Within the study of doping limits (r2SCAN, against HSE06's band edges), perovskite lanthanum lutetium oxide is found to have an n-type Fermi-level limit below EC of 1.07 eV and an E_pin(p-type) − E_VBM of 0.68 eV.
Cu₄Al₄(SO₄)₇(SeO₄) in Cm was studied in r2SCANh, where its volume equals 13 Å³ per atom.
Within r2SCAN+rVV10, the copper manganese telluride Cu₂MnTe₂ in P2/c is found to have a maximum local magnetic moment of 4.26 Bohr magnetons and a magnetisation μ0M of 0.00 T.
Within r2SCAN+rVV10, InSb₂Te₄ (0001) in R-3m is found to have a γ_surf of 0.2 J/m^2.
The (112) facet of La-Pd-Al compound LaPd₂Al₂ in P4/nmm was studied in r2SCAN+rVV10, where its γ_surf equals 1.4 J/m^2.
Within r2SCAN+rVV10, the manganese tungsten oxide Mn₃WO₆ in R-3 is found to have a volume of 12 Å³ per atom. In the lab, it shows a volume of 11.96 Å³/atom (diffraction).
Within r2SCAN+rVV10, Li2Sn2Se3 in C2/m is found to have a calculated band-gap energy of 0.2 eV.
Within HSE06+D3, the copper gallium aluminum telluride Cu₂GaAlTe₄ in I-4 is found to have a magnetic moment of 0.0 μB/atom.